[GGA-PBEsol] MgZn2As2 (P-3m1, #164), in the MgZn2P2 lattice (remark: without LO-TO splitting): highest Γ-point phonon frequency = 269 1/cm
[DFT-LDA] SrN6 (Fddd): calculated lowest direct bandgap = 3.668 eV
[HSE] Li2CdI4 (P-42m, #111): calculated VBM–CBM gap = 3.7 eV
[HSE] BaCdAsH (P4/nmm, #129), in the BaMgAsH lattice (remark: without LO-TO splitting): highest Γ-point phonon frequency = 802 1/cm
[GGA-PBEsol] Cd2SnPbPSb3 (P1, #1): average DOS within approximately ±0.4 eV of the Fermi level = 0.138 states/eV per atom, highest Gamma-point phonon wavenumber of the calculated cell = 296.3 1/cm, mixing energy relative to Cd2Sn2PSb3 and Cd2Pb2PSb3 in the C2 structure = -0.137 meV/atom
[RS-DDH+SOC] Lu2Sc3In2N7 (R3m, #160): calculated VBM–CBM gap = 1.5 eV
[HSE] AgSeO3 (P21/m, #11), ε_biax = +3% in the (001) plane: lowest Γ-point phonon frequency excluding acoustic modes (imaginary reported as negative) = -257.9 1/cm
[r²SCAN] Mg3Ca (I4/mmm, #139), in the Mg3Y lattice: average DOS within approximately ±0.2 eV of the Fermi level = 0.575 states/eV per atom
[optB88-vdW] Zr2HfNbSe8 (C2/m, #12) (remark: doubtful: it includes the strain energy of another functional's geometry): formation energy per atom = -1.2 eV per atom
[HSE] NaAgGa2Te4 (I-4): cell parameter a = 6.658 Å, c-axis length = 11.77 Å, D_calc = 4.968 g/cm^3, average distance from each atom to its closest neighbor = 2.706 Å, shortest Te–neighbor distance in the first coordination shell = 2.627 Å, longest Te–neighbour distance in the first coordination sphere = 2.999 Å
[HSE] Sc2Te2S (C2/c, #15): mixing energy relative to Sc2S3 and Sc2Te3 in the C2/c structure = 64.09 meV/atom
[GGA-PBEsol] Cd4SnS5 (I4/mmm, #139): formation energy per atom = -0.5 eV per atom
[GGA-PBEsol] Pd7Zn (I4/mmm, #139): atomic volume = 14 Å3/atom
[SevenNet-l3i5 (machine-learned potential)] Ta4SiC2Sb (P-6m2, #187): elastic modulus C44 = 62.10 GPa, Voigt-Reuss-Hill Poisson ratio ν_VRH = 0.352, polycrystalline longitudinal sound velocity = 4.541 km s⁻¹, polycrystalline shear wave velocity = 2.167 km s⁻¹, Debye characteristic temperature from elastic data = 294.1 K
[GGA-PBEsol] A15 V3Pt (Pm-3n), +2.4% biaxial strain in the (001) plane, other dimensions held (remark: without LO-TO splitting): highest Γ-point phonon frequency = 266 1/cm
[r2SCAN+SOC] La2InCu (Fm-3m, #225), in the La2AgCu lattice: average DOS within approximately ±0.2 eV of the Fermi level = 0.973 states/eV per atom, ⟨vF⟩ = 2.707 10⁵ m/s
[r²SCAN] ZnPbF6 (R-3, #148), +2% [1-100] uniaxial strain: strain energy Es = 0.495 meV/atom, uniaxial tensile stress (negative in compression) = 0.559 GPa
[r²SCAN] 8H-SiC (P63mc), +1.5% uniaxial strain along [0001] (remark: without LO-TO splitting): highest Γ-point phonon frequency = 938 1/cm [experiment: unstrained SiC (3-layer polytype, F-43m): highest zone-centre phonon = 795 cm⁻¹ (Raman)]
[HSE] BaMg2PtSi (I4mm, #107): calculated VBM–CBM gap = 0.0 eV
[PBEsol+SOC] MgLa2GaN (P4/mmm, #123): average DOS within approximately ±0.2 eV of the Fermi level = 0.420 states/eV per atom
[PET-OMAD-S (machine-learned potential)] VMo2N3 (R32, #155): bulk modulus K = 329 GPa
[PET-OMAD-S+D3(BJ) (machine-learned potential)] Ba4SbICl4 (Cm), +1% uniaxial strain along [010]: atomic volume = 36 Å3/atom
[GGA-PBEsol] YSbO3 (R3m, #160): static k value = 9
[r²SCAN] MgZn3S4 (P-4m2), on the lattice of CdZn3S4: lowest Γ-point phonon frequency excluding acoustic modes (imaginary reported as negative) = 73.99 1/cm, ⟨ε∞⟩ = 4.953, isotropically averaged refractive index n(λ → ∞) = 2.225, refractive index difference ne − no = -0.021